DFT results

1. FeCoTe2, sheet, at an in-plane biaxial strain of +0.75%: DFT (PBEsol) (remark: doubtful) WF 3.99 eV
2. LaSbO4 [Pbcn], (010) surface, 6.5 Å film: HSE06@PBE E$_{vac}$ − E$_{CBM}$ 2.24 eV
3. MoS$_{4}$Ti [No. 6]: PBE+D3(BJ) mean atomic volume 17.3 Å³/atom
4. YSc2In2N5 [Cm], neutral Sc vacancy (site 2 of 2), 30-atom cell: TPSS (remark: doubtful: the moment doesn't fit the electron count, so bands are partly filled on this k-mesh) net spin magnetisation per cell 2.383 μB, largest atomic spin magnetic moment 0.246 μB
5. (110) rocksalt PbTe surface, 11.4 Å film: HSE06@PBE calculated electronic band gap 0.55 eV; vs observed: bulk PbTe (rock salt, Fm-3m): band gap 0.19 eV (4 K, earlier experiment)
6. HfTiN2 [P4/mmm], C substituting for N (next to 2 Hf and 4 Ti), 25% C: DFT-LDA density of states within about 0.4 eV of the Fermi energy 0.341 states/eV per atom
7. Mg$_{2}$O$_{4}$Si [No. 164], Na-on-Mg substitution (Na$_\text{Mg}$) (site 1 of 2), 12.5% Na: HSE06 hybrid DFT calculated largest E$_{g}$ near the Fermi energy 5.828 eV, calculated ε(lowest unoccupied) − ε(highest occupied) 0.000 eV, net spin magnetisation per cell 1 μB, largest atomic spin magnetic moment 0.151 μB; vs observed: undoped Mg2O4Si (forsterite, Pnma): band gap 7.8 eV
8. BiPdPtSb [No. 156], neutral antisite Pt on the Bi sublattice (Pt$_\text{Bi}$), 36-atom cell: DFT (PBE) (remark: doubtful: the average over energy may be far from the value at the Fermi level itself, and can even change the other way) density of states within about 0.4 eV of the Fermi energy 0.557 states/eV per atom
9. CuSn3O4 [P4mm], Al substituting for Sn (site 1 of 3), 8.33% Al: rev-vdW-DF2 unit-cell edge length a 3.855 Å, unit-cell parameter c 9.007 Å, ⟨d⟩ from the doped site to its 4 NNs 1.835 Å, relative change in mean atomic volume -0.172 %
10. (110) BrCs$_{2}$I surface [No. 123], 12.4 Å film: HSE06@PBE ionization potential (IP) 5.82 eV
11. SSb$_{4}$Te$_{5}$ [No. 1], neutral antisite Sb on the Te sublattice (Sb$_\text{Te}$) (site 2 of 5), 30-atom cell: PBE+D3(BJ) mean outward relaxation of the nearest neighbours around the defect -0.075 Å, largest displacement of a host atom 0.189 Å
12. Ti3VO8 [Cmmm]: r2SCAN meta-GGA (remark: doubtful: the average over energy may be far from the value at the Fermi level itself, and can even change the other way) degree of spin polarisation around E$_{F}$ 94.12 %
13. AsGaInSb [No. 156], under +0.5% of biaxial strain in the (0001) plane (on the ordered crystal's own axes): DFT (PBEsol) density of states within about 0.4 eV of the Fermi energy 0.141 states/eV per atom
14. Cd$_{3}$S$_{4}$Zn [No. 25]: revTPSS (remark: doubtful: it includes the strain energy of another functional's geometry) formation enthalpy -0.60 eV atom⁻¹
15. TlIn2SbS4 [I-42m]: DFT (PBE) hole conductivity effective mass (directional harmonic mean) 0.535 mₑ
16. Si2CGe [Pmm2], O substituting for C, 1 in 8: r2SCAN meta-GGA unit-cell edge length a 3.520 Å, unit-cell edge length b 3.571 Å, unit-cell parameter c 4.994 Å, ⟨d⟩ from the doped site to its 4 NNs 2.345 Å, relative change in mean atomic volume 0.907 %
17. hexagonal MnO$_{3}$Sc, Zr-on-Sc substitution (Zr$_\text{Sc}$) (site 1 of 2), 1 in 6: DFT-LDA (remark: doubtful: it includes the strain energy of another functional's geometry) energy of substitution 0.43 eV
18. (100) Pt$_{3}$W surface [No. 139], 9.8 Å film: DFT (PBEsol) calculated electronic band gap 0.00 eV
19. orthorhombic GeSe, two-dimensional structure, 1 layer: DFT-LDA formation enthalpy -0.10 eV atom⁻¹
20. C$_{2}$NbSi [No. 156], Sc-on-Nb substitution (Sc$_\text{Nb}$) (site 2 of 2), 1 in 8: DFT (PBEsol) density of states within about 0.4 eV of the Fermi energy 0.324 states/eV per atom
21. Co$_{4}$Hf$_{5}$Ni [No. 123], Sc-on-Hf substitution (Sc$_\text{Hf}$) (site 3 of 3), 10% Sc: MS2 density of states within about 0.4 eV of the Fermi energy 0.607 states/eV per atom, degree of spin polarisation around E$_{F}$ 35.64 %
22. LaYO3 [P-3m1]: DFT-LDA calculated electronic band gap 3.79 eV
23. C$_{2}$Ge$_{2}$Si$_{5}$Sn [No. 160]: r2SCAN meta-GGA unit-cell edge length a 3.631 Å, unit-cell parameter c 46.07 Å
24. SnSSe [C2/m], sheet, 2 layers: r2SCAN+rVV10 ionization potential (IP) 6.47 eV
25. SnGeN2 [Ima2], (010) surface, 11.5 Å film: MACE-MPA-0 (machine-learned potential) surface energy γ 0.72 J m-2
26. Al$_{4}$As$_{3}$Sb [No. 8]: DFT (PBE) mean As–neighbor distance (4 nearest neighbors) 2.503 Å
27. orthorhombic MgGeN2 [Pna21], In substituting for Mg, 1 in 8: r2SCAN+D3(BJ) (remark: doubtful: it includes the strain energy of another functional's geometry) energy of substitution 4.15 eV
28. zinc-blende SiGe [F-43m], (110) surface, 6.0 Å film, hydrogen-capped: HSE06@PBE E$_{vac}$ − E$_{CBM}$ 2.91 eV
29. wurtzite OZn, neutral O vacancy defect (v$_\text{O}$), 36-atom cell, O-rich: MACE-MPA-0 (machine-learned potential) defect formation enthalpy ΔH$_{f}$ 4.29 eV
30. (010) GePd$_{2}$Si surface [No. 26], 6.2 Å film: DFT (PBE) WF 4.25 eV
31. AsGa$_{2}$N [No. 160], Sn-on-N substitution (Sn$_\text{N}$), 1 in 7: DFT (PBEsol) unit-cell edge length a 3.653 Å, unit-cell parameter c 18.32 Å, ⟨d⟩ from the doped site to its 4 NNs 2.567 Å, relative change in mean atomic volume 6.056 %
32. (010) PdPtSi$_{2}$ surface [No. 26], 6.0 Å film: MACE-MPA-0 (machine-learned potential) surface energy γ 1.70 J m-2